Simulation summary

Ag, substitutional chromium; RPBE (remark: the same calculation in PBEsol missed its lab check); isotropic elastic dipole (positive for lattice expansion): -0.7 eV
alpha-quartz SiO2, tin–arsenic defect pair (Sn_Si–As_Si), charge +1; DFT-r2SCAN; q_Bader(Si) for one atom 4.2 Å from the defect center: 3.22 e; q_Bader(Si) for one atom 4.6 Å from the defect center: 3.23 e; q_Bader(O) for one atom 5.0 Å from the defect center: -1.62 e
a-GaZnO (Ga:Zn = 1:5), O vacancy (charge +1; the missing O was bonded to 5 Zn; nearest metals Zn at 2.2 Å, Zn at 2.2 Å, Zn at 2.3 Å, Zn at 2.4 Å and Zn at 2.7 Å); HSE06 on r2SCAN geometries (remark: not checked against measurements; a learned potential made the glass; it may ionize in a larger cell; this form is never the stable one in HSE06); rms EPR linewidth ΔB_rms (whole pattern, In, Ga and H hyperfine structure): 1.9 mT; overall ESR hyperfine broadening from In, Ga and H nuclei (standard deviation σ, single dominant nucleus excluded): 0.9 mT; spin participation ratio (as a fraction of a cell of about 150 atoms): 0.068
clean Si(100)-p(2×2) with buckled dimers, surface Si atom (bonded to 3 Si, and to B of the adsorbate; 0.3 Å below the adsorbate-free surface's top heavy atom) beside reacted BCl3 (split into BCl2 (on Si) and Cl (on Si)), coverage 0.85 per nm²; r2SCAN on r2SCAN+rVV10 geometries (remark: other products may be lower); ground-state partial charge on Si from Bader analysis: 0.65 e; net Bader charge of the core-ionized silicon atom, core-hole charge included: -1.10 e
bcc Mo Σ5 (001) twist grain boundary containing S, most stable interstitial site, one solute atom per 0.99 nm²; DFT-r2SCAN (remark: this method missed its lab check); segregation energy relative to a substitutional site in bulk Mo (negative = favorable segregation): -2.68 eV
Ba2Bi3 in Immm, r2SCAN structure, axes a < b < c; DFT-HSE06 (remark: without dispersion, so weakly bound layers or chains may lie too far apart); resistivity–mean free path product for transport along a, constant-λ approximation: 35.0 ×10⁻¹⁶ Ω m²; product of bulk resistivity and electron mean free path for current along b, with constant mean free path: 12.9 ×10⁻¹⁶ Ω m²; (ρ₀λ)_c, constant mean free path: 258 ×10⁻¹⁶ Ω m²; ρλ (constant λ, from direction-averaged σ): 27.3 ×10⁻¹⁶ Ω m²
hexagonal Ta2N in P-31m; r2SCAN+rVV10//rev-vdW-DF2 (remark: not checked against measurements); heat of formation: -1.08 eV atom⁻¹; vs expt.: formation enthalpy -270.7 kJ/mol (298.15 K, combustion bomb calorimetry)
Si(SiH3)(OH)2-SiH3 + HF2⁻ + NH4⁺ (aqueous Si–Si cleavage, Si cluster model), 3 further explicit waters, etchant at 1 mol/L, its parts already together, associative path; PBE0-D3(BJ)/SMD//B3LYP-D4 (remark: this method missed its lab check); Gibbs free energy of the reactant complex relative to the separated reactants at 25 °C: 4.8 kJ/mol; first transition-state free energy referenced to the reactants at infinite separation (silicon–fluorine bond formation, 25 °C): 48.6 kJ/mol; relative Gibbs energy of the intermediate adduct (25 °C, separated reactants taken as zero): 34.6 kJ/mol; G_TS2 − ΣG(isolated reactants) at 25 °C (cleavage of the Si–Si bond and transfer of H): 59.2 kJ/mol; relative Gibbs energy of the post-reaction complex (25 °C, separated reactants as zero): -91.1 kJ/mol
ferroelectric orthorhombic ZrO2, chromium at the zirconium position; r2SCAN with HSE06 band edges (remark: less sure for a partly filled d or f shell; the host's gap may be too narrow; this method missed its lab check); transition level ε(+1/+2) measured from the VBM: 0.96 eV; transition level ε(+1/+2) measured down from the CBM: 4.54 eV; transition level ε(0/+1) measured from the VBM: 1.52 eV; transition level ε(0/+1) measured down from the CBM: 3.98 eV; transition level ε(-1/0) measured from the VBM: 2.08 eV; transition level ε(-1/0) measured down from the CBM: 3.42 eV
amorphous In-Ga-Zn oxide (In:Ga:Zn = 5:1:3), O atom (bonded to 1 In and 2 Zn; 3.34 Å from the defect) at an O vacancy holding one H (charge -1; as H on metal; the missing O was bonded to 1 Ga and 2 Zn; nearest metals In at 1.6 Å, In at 1.8 Å, Zn at 1.9 Å, Zn at 3.5 Å and In at 3.6 Å); HSE06 on r2SCAN geometries (remark: such values missed their lab check; a learned potential made the glass; it may ionize in a larger cell; metals trap two of the electrons, and in HSE06 such forms are almost never as stable as charge +1); oxygen-17 quadrupolar coupling C_Q: 2.80 MHz
amorphous In-Ga oxide (In:Ga = 1:1), In atom (neighbours O at 2.06, 2.07, 2.10, 2.10 and 2.42 Å; nearest metal Ga at 3.02 Å; 3.28 Å from the defect) at interstitial H (charge +1; as a hydroxyl; nearest metals In at 2.7 Å, In at 2.7 Å, In at 2.7 Å, Ga at 3.0 Å and In at 3.3 Å); HSE06 on r2SCAN geometries (remark: such values missed their lab check, which had only other elements; a learned potential made the glass); indium-115 quadrupolar coupling C_Q: -210 MHz; quadrupolar asymmetry parameter ηQ: 0.49
InGaZnO4 in a low-density amorphous state at 4.75 g/cm³, O vacancy (charge +1; the missing O was bonded to 1 In and 2 Ga; nearest metals In at 1.7 Å, Ga at 1.8 Å, Ga at 2.3 Å, Ga at 3.2 Å and Ga at 3.6 Å); LAK on r2SCAN geometries (remark: not checked against measurements; a learned potential made the glass; this form is never the stable one in HSE06); rms EPR linewidth ΔB_rms (whole pattern, In, Ga and H hyperfine structure): 169.3 mT; overall ESR hyperfine broadening from In, Ga and H nuclei (standard deviation σ, single dominant nucleus excluded): 55.6 mT; spin participation ratio (as a fraction of a cell of about 170 atoms): 0.054